Crystal  Symmetry  System  experiment  Method  Volume [Å³ per atom]
tetragonal Sn2GeSi  P-4m2  +0.5% biaxial strain in the (001) plane  -  DFT (PBEsol)  27.9
orthorhombic SnSi2O6  C222  -  -  MACE-MPA-0+D3(BJ) (machine-learned potential)  16.2
ScBiO3  Pm-3m  -  ScBiO3 (C2): volume = 13.73 Å³/atom (diffraction)  DFT (PBE)  13.6
monoclinic HgZn3S3Te  Cm  +0.75% uniaxial strain along [001]  -  MACE-MPA-0 (machine-learned potential)  24.0
Si  R-3m  at 10 GPa  Si (Fd-3m) at ambient pressure: volume = 20.02 Å³/atom (300 K, diffraction)  LAK  14.7
orthorhombic Ge3Si3N8  Imm2  -  -  DFT (PBEsol)  9.1
tetragonal GeSi2  I-4m2  -1% biaxial strain in the (001) plane  -  Tersoff (force field)  20.6
hexagonal ScFeGe  P-62m  -  -  vdW-DF-C09  14.8
rhombohedral GeBiSbTe4  R3m  -  -  DFT-LDA  30.4
Mg3ZnO4  R-3m  -1% biaxial strain in the (0001) plane  -  DFT (PBE)  9.6
tetragonal MnFe7N2  P4/mmm  -  -  SevenNet-l3i5 (machine-learned potential)  10.1
monoclinic PdCrO2  C2/m  -1.5% biaxial strain in the (010) plane  -  DFT (PBE)  11.2
zinc blende niobium mononitride  -  -  NbN (Fm-3m): volume = 10.47 Å³/atom (diffraction)  PET-MAD-S 1.6 (machine-learned potential)  13.4
orthorhombic Na3LiZn2S4  Imm2  at 20 GPa  -  SevenNet-0 (machine-learned potential)  14.8
cubic Zr3CrN4  Pm-3m  -  -  SevenNet-0 (machine-learned potential)  11.6
cubic Cs2InYBr6  Fm-3m  -  -  DFT (PBEsol)  39.9